Simulation summary

PBE gives ordered W0.375Mo0.625N [Cm, No. 8] a density of states within about 0.4 eV of the Fermi level of 0.398 states/eV per atom.
PET-OMat-S (machine-learned potential) gives B5P3Sb2 [R3m, No. 160] an energy of formation of 0.06 eV per atom.
PBEsol gives PbLi [Fdd2, No. 43] a volume of 23.0 Å³ per atom. Measurements on PbLi (R-3m) find a volume of 22.21 Å³/atom (diffraction).
PBEsol gives VNiSr2O6 [P4/mmm, No. 123] a volume of 10.9 Å³ per atom.